compound & space group & case & experimental value & functional & remark & result \\
\hline
Cr$_4$AgHgSe$_8$ & F$\bar{4}$3m, cubic & - & - & r²SCAN & - & D$_{calc}$ 6.132 g/cm³; nearest-neighbor distance averaged over all atoms 2.547 angstrom; a 10.75 angstrom; average distance from the Hg site to its 4 nearest neighbors 2.615 angstrom \\
LaScPd2InGa & P21/m & - & - & GGA-PBEsol & - & average volume per atom 21 A^3/atom \\
ZrGe$_2$ & P6$_2$22, hexagonal & - & - & OFR2 & - & formation energy per atom -0.5 eV per atom \\
YbTaO$_4$ & I4$_1$/amd, tetragonal & - & YbTaO4 (P2/c): volume 11.96 Å³/atom (diffraction) & PET-OMat-S (machine-learned potential) & - & average volume per atom 14 A^3/atom \\
TaNbGe & P$\bar{6}$2m, hexagonal & - & - & HSE & - & theoretical energy band gap 0.0 eV \\
CaLaRh$_4$Ge$_4$ & P4/mmm, tetragonal & - & - & MACE-MPA-0 (machine-learned potential) & - & average volume per atom 19 A^3/atom \\
Ca3In2As4 & C2/m & - & - & r²SCAN & - & hole conductivity effective mass (directional harmonic mean) 0.496 mₑ; shear modulus (VRH average) 19.20 GPa; Young's modulus E in the Hill approximation 50.38 GPa; isotropic Poisson ratio (VRH) 0.312; aggregate compressional wave velocity V$_P$ 3.874 km s⁻¹ \\
Ag2CuAl5 & Cmmm & - & - & rev-vdW-DF2 & - & average DOS within approximately ±0.2 eV of the Fermi level 0.328 states/eV per atom \\
Pd2BiTe3 & P-3m1 & - & - & GGA-PBEsol & - & lowest ω$_{opt}$(Γ) (< 0 if imaginary) 62.49 cm⁻¹ \\
Ti$_2$NbPt$_3$ & Amm2, orthorhombic & - & - & BEEF-vdW & doubtful: it includes the strain energy of another functional's geometry & formation energy per atom -0.5 eV per atom \\
Zr$_2$S$_2$SeTe & Cm, monoclinic & - & - & rev-vdW-DF2 & - & formation energy per atom -1.4 eV per atom \\
C12H12N2Se2 & P-1 & at 3 GPa & - & DFT-LDA & - & theoretical energy band gap 1.7 eV \\